crystal  space group  functional  result  experiment
Ga₂Gd  P4₂/mmc, tetragonal  r2SCAN meta-GGA  heat of formation -0.7 eV/atom  Ga2Gd (P6/mmm): formation enthalpy -218.4 kJ/mol (high-temperature direct synthesis calorimetry)
KN₂NaO₆  R3̄, rhombohedral  r2SCAN+rVV10  calculated band gap Eg 3.6 eV  -